Simulation summary

Within PET-OMAD-S+D3(BJ) (machine-learned potential), F3 Sb1 in No. 40 (at a pressure of 1 GPa) (remark: without LO-TO splitting) is found to have an ω_max(Γ) of 535 cm⁻¹.
Within HSE06 hybrid DFT, LuAu4 in I4/mmm (remark: without LO-TO splitting) is found to have an ω_max(Γ) of 174 cm⁻¹.
Hg1 Mg1 S4 Zn2 in No. 160 (under biaxial strain of +2.4% in the (0001) plane, other dimensions fixed) was studied in PET-MAD-S 1.6+D3(BJ) (machine-learned potential) (remark: without LO-TO splitting), where its ω_max(Γ) equals 369 cm⁻¹.
Al4 Ni1 Pt1 Rh2 in No. 166 (shear strain of +4.5% between the [1-100] and [0001] directions) was studied in r2SCAN meta-GGA (remark: without LO-TO splitting), where its ω_max(Γ) equals 349 cm⁻¹.
Within Stillinger-Weber (force field), Cd3 Te4 Zn1 in No. 156 (remark: without LO-TO splitting) is found to have an ω_max(Γ) of 261 cm⁻¹.
As measured, unstrained V2O5 (P21/m) has a highest zone-centre phonon of 1017 cm⁻¹ (powder, Raman spectroscopy). β-V2O5 in No. 11 (-1.2% equibiaxial strain in (001)) was studied in r2SCAN+D3(BJ) (remark: without LO-TO splitting), where its ω_max(Γ) equals 1106 cm⁻¹.
Hg4 S3 Se3 Zn2 in No. 1 was studied in Stillinger-Weber (force field) (remark: without LO-TO splitting), where its ω_max(Γ) equals 431 cm⁻¹.
Cu2GeS3 in Imm2 (-0.75% uniaxial strain along [010]) was studied in HSE06 hybrid DFT (remark: without LO-TO splitting), where its ω_max(Γ) equals 426 cm⁻¹.